Calculated properties

We ran r2SCAN+rVV10 on Hg4BeSe5 (space group I-4, #82) and found that its atomic volume is 26.0 Å³ per atom.

When OsSi4P4 (space group P1, #1) is calculated with DFT (r2SCAN), the atomic volume is 16.9 Å³ per atom.

When Pt2BrCl3 (space group Cmc2_1, #36) is calculated with hybrid DFT (HSE06), the atomic volume is 31.7 Å³ per atom.

We ran rev-vdW-DF2 on Y2CI (space group P-3m1, #164) and found that its atomic volume is 25.2 Å³ per atom.

We ran DFT (r2SCAN) on Ni3PtGa3Al (space group R3, #146) and found that its atomic volume is 12.9 Å³ per atom.

We ran r2SCAN+rVV10 on Na2La2Hf5Be11 (space group R-3m, #166) and found that its atomic volume is 17.8 Å³ per atom.

We ran DFT (r2SCAN) on Cd3(CO3)2 (space group R-3c) and found that its atomic volume is 14.6 Å³ per atom.

We ran r2SCANh on rhombohedral BiAlO3 (space group R3c) and found that its atomic volume is 11.1 Å³ per atom.

When cobalt arsenide sulfide (space group P2_13, #198) is calculated with DFT (r2SCAN), the atomic volume is 14.3 Å³ per atom. In experiments on CoAsS (Pca21), the volume is 14.51 Å³/atom (diffraction).

We ran DFT (r2SCAN) on LaPt3P (space group P4/nmm, #129) and found that its atomic volume is 18.5 Å³ per atom.

When MgZn2O3 (space group P6_1, #169) is calculated with DFT (r2SCAN), the atomic volume is 11.8 Å³ per atom.

When TiNb3Al8 (space group P4mm) is calculated with DFT (r2SCAN), the atomic volume is 16.0 Å³ per atom.

We ran DFT (r2SCAN) on TcFeAl2 (space group Fm-3m, #225) and found that its atomic volume is 13.3 Å³ per atom.

We ran DFT (r2SCAN) on NaLi2NbSi4O12 (space group P21) and found that its atomic volume is 11.3 Å³ per atom.

When Sm4IrTl (space group F-43m, #216) is calculated with DFT (r2SCAN), the atomic volume is 28.0 Å³ per atom.

We ran r2SCAN+rVV10 on CuGe6Te7 (space group R3, #146) and found that its atomic volume is 26.9 Å³ per atom.

We ran r2SCAN+rVV10 on La6GeTe7 (space group P2_1, #4) and found that its atomic volume is 31.7 Å³ per atom.

We ran r2SCAN+U on Lu6V5SiO24 (space group I-4m2, #119) and found that its atomic volume is 12.6 Å³ per atom.

We ran DFT (r2SCAN) on LaMgAl3C2N2 (space group C2/m) and found that its atomic volume is 12.6 Å³ per atom.

We ran hybrid DFT (HSE06) on lanthanum lutetium oxide (space group R-3, #148) (spin-unpolarized) and found that its atomic volume is 16.1 Å³ per atom.

When caesium lithium molybdate (space group F-43m, #216) is calculated with r2SCAN+rVV10, the atomic volume is 20.9 Å³ per atom.

When BeB2O4 (space group R-3, #148) is calculated with hybrid DFT (HSE06), the atomic volume is 7.0 Å³ per atom.

When Pb2Lu17Ta5O42 (space group C2, #5) is calculated with HSEsol, the atomic volume is 12.6 Å³ per atom.

We ran r2SCAN+rVV10 on Sr2CaSn2O7 (space group Cmc2_1, #36) and found that its atomic volume is 13.7 Å³ per atom.

When monostrontium ruthenate (space group C222_1, #20) is calculated with DFT (r2SCAN), the atomic volume is 12.7 Å³ per atom. Experimentally, SrRuO3 (Pnma) has a volume of 12.08 Å³/atom (diffraction).

We ran DFT (PBEsol) on LuFeC2 (space group Amm2) and found that its atomic volume is 11.1 Å³ per atom.

We ran r2SCAN+rVV10 on Ba2SnS4 (space group P2_1/c, #14) and found that its atomic volume is 28.7 Å³ per atom. In experiments on Ba2SnS4 (Pna21), the volume is 29.54 Å³/atom (diffraction).

We ran DFT (r2SCAN) on RbF·H2O (space group Pmma, #51) and found that its atomic volume is 14.6 Å³ per atom.

When W2NiPt3 (space group P2_1/m, #11) is calculated with DFT (r2SCAN), the atomic volume is 14.5 Å³ per atom.

When Sc12Co2Ru2IrSn (space group Immm) is calculated with DFT (r2SCAN), the atomic volume is 20.1 Å³ per atom.

We ran DFT (r2SCAN) on TaRuTe4 (space group C2/m, #12) (spin-unpolarized) and found that its atomic volume is 27.6 Å³ per atom.

When MoGaGe (space group P3212) is calculated with DFT (r2SCAN), the atomic volume is 15.0 Å³ per atom.